Calculated properties

r²SCAN predicts that H2CuSeO5 (No. 2) (remark: doubtful) has a computed widest gap near the Fermi level of 1.358 eV.
PBEsol predicts that CaAgRhH6 (No. 216) has a computed widest gap near the Fermi level of 2.019 eV and a computed gap between filled and empty levels of 2.019 eV.
PBEsol predicts that V_O^{×} in Sr2YAsO6 (No. 148) (30 atoms per supercell) has a computed widest gap near the Fermi level of 2.498 eV and a computed gap between filled and empty levels of 2.498 eV.
r²SCAN gives Sb_Ti in CaPd3Ti4O12 (No. 204) (sublattice concentration 1/8) a computed widest gap near the Fermi level of 0.834 eV and a computed gap between filled and empty levels of 0.000 eV.
PBE0 gives In_Sb^{×} (next to 2 Ga and 2 In) in InGaAsSb (No. 8) (36 atoms per supercell) a computed widest gap near the Fermi level of 0.700 eV and a computed gap between filled and empty levels of 0.700 eV.
PBEsol gives V_Pb^{×} in MgPbSnS3 (No. 156) (24 atoms per supercell) a computed widest gap near the Fermi level of 0.403 eV and a computed gap between filled and empty levels of 0.403 eV.
Experiment gives undoped HfSiO4 (amorphous) a band gap of 6.0 eV. HSE06 gives Mg_Si in zircon-type HfSiO4 (sublattice concentration 1/6) a computed widest gap near the Fermi level of 5.757 eV, a computed gap between filled and empty levels of 0.394 eV, a net spin moment of the cell of 2 μB and a largest spin moment on one atom of 0.357 μB.
PBEsol predicts that Sb_Bi in Mg2ScBiO6 (No. 146) (sublattice concentration 1/4) has a computed widest gap near the Fermi level of 2.154 eV and a computed gap between filled and empty levels of 2.154 eV.
SCAN+rVV10 predicts that V_Cs^{×} (next to 6 F) in Cs4HF3 (No. 221) (32 atoms per supercell) (remark: doubtful: the run may have ended in a false, metastable or unconverged electronic or spin state) has a computed widest gap near the Fermi level of 4.156 eV.
Experiment gives undoped AgInO2 (3-layer polytype, R-3m) a band gap of 2.05 eV (powder, diffuse reflectance). DD-PBE0 predicts that Sb_In in delafossite AgInO2 (No. 166) (7.69% Sb-doped) has a computed widest gap near the Fermi level of 0.873 eV.
optPBE-vdW predicts that Sc2PbZrO6 (No. 146) has a computed widest gap near the Fermi level of 3.304 eV and a computed gap between filled and empty levels of 3.304 eV.
HSE06 gives Se_Al in rhombohedral perovskite BiAlO3 (sublattice concentration 1/8) a computed widest gap near the Fermi level of 3.299 eV and a computed gap between filled and empty levels of 0.000 eV.